Simulation summary

HSE06 predicts that a neutral U vacancy in UGa3 [Pm-3m] (32-atom cell, U-rich) (remark: doubtful: it includes the strain energy of another functional's geometry) has a defect formation energy of 3.3 eV.

PET-MAD-S 1.6 (machine-learned potential) gives BaHBr2 [P2/m] a V/N of 29 Å^3/atom.

HSE06 predicts that Pd substituting for Au in Y5Rh2Au [Fmmm] (1 in 4) has a substitution energy E$_{sub}$ of -0.1 eV.

r²SCAN+D3(BJ) predicts that the (11-20) surface of FrYO2 [P63/mmc] (5.3 Å film) has an ionization potential (IP) of 2.8 eV.

PBEsol predicts that Mn$_{2}$VSi [F-43m, #216] (remark: doubtful) has a N(E) within ~0.4 eV of E$_{F}$ of 1.346 states/eV per atom, a degree of spin polarisation around E$_{F}$ of 30.17 %, a maximum atom-resolved spin moment of 1.619 μB and a mixing energy relative to Mn$_{3}$Si and V$_{3}$Si in the Fm-3m structure of 87.74 meV/atom.

r2SCAN gives the Ta$_{4}$W$_{2}$Mo$_{3}$ (10-10) surface [P-3m1, #164] (7.8 Å film) a ⟨d$_{NN}$⟩ of 2.626 Å, a slab thickness between the outermost nuclei of 6.278 Å and a smallest interatomic separation of 2.480 Å.

PBEsol predicts that Co$_{2}$Sb$_{3}$ [R-3c, #167] has a N(E) within ~0.2 eV of E$_{F}$ of 0.801 states/eV per atom.

r2SCAN gives the Pt$_{4}$Cu$_{3}$ (100) surface [I4/mmm, #139] (5.4 Å film) a N(E) within ~0.2 eV of E$_{F}$ of 0.967 states/eV per atom.

HSE06 predicts that the CaPd$_{2}$NiGa$_{4}$ (10-10) surface [R-3m, #166] (4.8 Å film) has a N(E) within ~0.2 eV of E$_{F}$ of 0.384 states/eV per atom.

r²SCAN+rVV10+SOC gives TaZn8 [I4/mmm] a N(E) within ~0.2 eV of E$_{F}$ of 0.381 states/eV per atom.

r2SCAN gives the Rb$_{2}$RhF$_{6}$ (11-20) surface [P-3m1, #164] (8.8 Å film) a maximum atom-resolved spin moment of 0.677 μB.

PBEsol gives Ga$_{2}$AlAs$_{3}$ [C2, #5] a V/N of 23 Å^3/atom.

MS-PBEl predicts that the (010) surface of YWN3 [C2/m] (5.3 Å film) has an ionization potential (IP) of 5.0 eV.

r²SCAN+D3(BJ) predicts that a two-dimensional crystal of GaGeSe [R-3m, #166] (2 layers) has an electron affinity (EA) of 4.2 eV.

r²SCAN+SOC gives a neutral barium vacancy (site 1 of 3) in Ba$_{5}$Ga$_{2}$Sb [Fmmm, #69] (32-atom cell, from the pure elements) (remark: doubtful: it includes the strain energy of another functional's geometry) a defect formation energy of 0.6 eV.

optB86b-vdW predicts that Mg$_{3}$YZn$_{3}$ [P6$_{3}$/m, #176] (remark: doubtful: it includes the strain energy of another functional's geometry) has an enthalpy of formation of -0.2 eV/atom.

r2SCAN gives silver-site manganese (next to 7 Ag and 3 Te) in RbAg$_{3}$Te$_{2}$ [P-1, #2] (1 in 18) (remark: doubtful: the moment doesn't fit the electron count, so bands are partly filled on this k-mesh) a theoretical largest eigenvalue gap in the neighborhood of the Fermi level of 0.257 eV and a theoretical highest occupied to lowest unoccupied eigenvalue gap of 0.000 eV.

LDA gives Sc6Zn5Sn [Cmmm] a N(E) within ~0.4 eV of E$_{F}$ of 0.766 states/eV per atom.

r2SCAN predicts that neutral lithium in an interstitial position in BaSrBiSbO$_{6}$ [R3, #146] (30-atom cell) has a maximum displacement of a host atom from its unrelaxed position of 0.774 Å.

r2SCAN predicts that Ti4TaFe5 [P4/mmm] (remark: doubtful) has an enthalpy of formation of -0.2 eV/atom.

HSEsol gives BaLaS$_{2}$F [P4/nmm, #129] a theoretical energy band gap of 1.2 eV.

GFN1-xTB (tight binding) predicts that S substituting for Se in Zr2Se [P63/mmc] (1 in 8) has a N(E) within ~0.4 eV of E$_{F}$ of 4.240 states/eV per atom.

PET-OMat-S (machine-learned potential) predicts that Fe [Fm-3m, #225] has a V/N of 10 Å^3/atom. When Fe (Im-3m) is measured, the volume is 11.84 Å³/atom (diffraction).

EAM (force field) gives CoPt$_{2}$Ni [I4/mmm, #139] a V/N of 13 Å^3/atom.

r2SCAN predicts that a neutral Pb-on-Zn antisite in Pb3Zn2S5 [C2/m] (30-atom cell, from the pure elements) has a defect formation energy of 0.0 eV.

PET-MAD-S 1.6+D3(BJ) (machine-learned potential) gives carbon-site bromine (4-fold site) in Al$_{6}$C$_{3}$N$_{2}$ [R-3m, #166] (1 in 9) a substitution energy E$_{sub}$ of 2.5 eV.

mBEEF gives Ti$_{2}$HfMoC$_{4}$ [C2/m, #12] a N(E) within ~0.2 eV of E$_{F}$ of 0.320 states/eV per atom.

PBEsol gives HfZrNbN$_{2}$ [R3m, #160] a N(E) within ~0.4 eV of E$_{F}$ of 0.368 states/eV per atom, a Hill-averaged shear modulus G$_{H}$ of 132.7 GPa, a VRH Young's modulus of 335.9 GPa, a C$_{11}$ of 427.6 GPa, a C$_{12}$ of 125.5 GPa and a C$_{13}$ of 158.6 GPa.

LDA gives Mo$_{2}$As$_{3}$ [C2/m, #12] (remark: doubtful: it includes the strain energy of another functional's geometry) an enthalpy of formation of -0.3 eV/atom.

PET-OMat-S (machine-learned potential) gives Ti$_{2}$Fe$_{2}$Co$_{7}$Au [Cm, #8] (close pair) an energy of the pair relative to the two isolated defects of 0.045 eV.

HSE06 predicts that the (10-10) surface of MgLaAu4Zn2 [R-3m] (3.9 Å film) has a theoretical energy band gap of 0.0 eV.

SCAN predicts that selenium-site niobium in Li$_{4}$SeO$_{5}$ [C2/c, #15] (1 in 4) has a net spin magnetisation per cell of 1 μB and a maximum atom-resolved spin moment of 0.124 μB.